Simulation summary

Experiment gives PbHfO3 (perovskite, Pbam) a band gap of 3.4 eV (optical measurement). At the M11 level, rhombohedral lead hafnium oxide (PbHfO3) (R3m, no. 160) shows a computed band gap of 9.47 eV.
According to LDA, MgYPdRh (F-43m) (on the lattice of MgYPdAg) has a computed band gap of 0.00 eV.
At the HSE level, trigonal Ca3Zn5S5Se3 (P3m1, no. 156) shows a computed band gap of 2.27 eV.
According to HSEsol, hexagonal SnGe (P63mc, no. 186) (-0.5% uniaxial strain parallel to [0001]) has a computed band gap of 0.00 eV.
Experiment gives CuPd (Pm-3m) a band gap of 0 eV (metallic, no gap). At the HSEsol+SOC level, trigonal CuPd (P3m1, no. 156) shows a computed band gap of 0.00 eV.
At the PBE0 level, monoclinic MgCd2Zn4O7 (Cm, no. 8) (under biaxial strain of +1% in the (001) plane, other dimensions fixed) shows a computed band gap of 2.80 eV.
According to GAM, trigonal Si3C (P3m1, no. 156) (external pressure of 5 GPa) has a computed band gap of 0.00 eV.
As measured, CdS0.8Te0.2 (alloy) has an optical gap of 2.0 eV (film, direct allowed transition, Tauc plot). At the HSE level, rhombohedral Cd5S4Te (R3m, no. 160) shows a computed band gap of 0.69 eV.
At the AM05 level, hexagonal LaPtSb (P63mc, no. 186) shows a computed band gap of 0.00 eV.
Experiment gives unstrained MnPd (P4/mmm) a band gap of 0 eV (metallic, no gap). According to HSE, B2 MnPd (Pm-3m, no. 221) (+2.4% equibiaxial strain in (001)) (remark: not the ground state) has a computed band gap of 0.00 eV.
At the HSE level, orthorhombic W3VC4 (Pmm2, no. 25) shows a computed band gap of 0.00 eV.
Experimentally, unstrained ZnGeAs2 (I-42d) has a band gap of 1.15 eV. At the rVV10 level, chalcopyrite zinc germanium diarsenide (I-42d, no. 122) (+1.2% equibiaxial strain in (001)) shows a computed band gap of 0.00 eV.
At the optPBE-vdW level, VZnAl2 (I-4m2) shows a computed band gap of 0.00 eV.
Measurements on unstrained WP2 (Cmc21) find a band gap of 0 eV (a metal, no gap). At the HSEsol+SOC level, beta-tungsten diphosphide (-2% equibiaxial strain in (100)) shows a computed band gap of 0.00 eV.
Measurements on HfO2 (monoclinic, P21/c) at ambient pressure find a band gap of 5.7 eV. According to r²SCAN, tetragonal hafnium dioxide (external pressure of 2.5 GPa) has a computed band gap of 5.30 eV.
According to HSE, tetragonal Ga3NAs2 (I-4m2, no. 119) (+0.5% equibiaxial strain in (001)) has a computed band gap of 0.30 eV.
According to optB88-vdW, orthorhombic SrAgAsO4 (Cmcm, no. 63) has a computed band gap of 1.27 eV.
At the SOGGA level, tetragonal TaW3 (P4/mmm, no. 123) shows a computed band gap of 0.00 eV.
At the r²SCAN level, CuZn2Ga (P4/mmm) shows a computed band gap of 0.00 eV.
According to r²SCAN, orthorhombic MgCuPdAu (Pmmm, no. 47) (in the unit cell of MgPtPdAu) has a computed band gap of 0.00 eV.
At the DD-RSH-CAM level, monoclinic MgY4Se7 (Cm, no. 8) (+1% uniaxial strain parallel to [010]) shows a computed band gap of 1.69 eV.
At the RS-DDH level, monoclinic YAgPb2S4 (P2/m, no. 10) shows a computed band gap of 1.65 eV.
According to PBEsol+DMFT, Sc4Pd3PtBi4 (P-43m) (on the lattice of Gd4Pd3PtBi4) has a computed band gap of 0.00 eV.
In the lab, La2O3 (P-3m1) shows a band gap of 5.5 eV. According to r2SCAN0, hexagonal La2O3 (P-3m1) has a computed band gap of 6.27 eV.